Calculated properties

r²SCAN run on Cs2CoS2 (No. 72) finished: calculated least direct gap = 1.53 eV
HSE06 run on HfMoO4(TeO3) (No. 146) finished: calculated least direct gap = 5.57 eV, calculated band gap with spin-orbit coupling = 5.42 eV
HSE06 run on K2MgHfSe4 (No. 10) finished: calculated least direct gap = 1.79 eV
HSE06 run on FeCrO4 (No. 82) finished: calculated least direct gap = 1.64 eV
HSE06 run on Na3Ca(SO4)2F (No. 42) finished: calculated least direct gap = 7.08 eV, density = 2.65 g/cm³, energy above competing phases = 41 meV/atom
HSE06 run on CaSiF6 (No. 148) finished: calculated least direct gap = 9.73 eV, density = 2.50 g/cm³; vs experiment: CaSiF6 (phase not stated): density 2.662 g/cm³ (290.7 K)
HSE06 run on SrThAs2 (No. 166) finished: calculated least direct gap = 1.17 eV
r2SCAN+rVV10 run on BiCuSeCl2 (No. 36) finished: calculated least direct gap = 0.84 eV; vs experiment: BiCuSeCl2 (Pnma): band gap 1.33 eV (powder, 300 K, diffuse reflectance)